First-principles data

Formula; Symmetry; Theory; V/N [Å^3/atom]; experiment
NNb; Fm-3m; r2SCAN; 10.7; volume 10.47 Å³/atom (diffraction)
Ga₂N₅SbSc₂; I-4m2; SevenNet-l3i5 (machine-learned potential); 14.1; -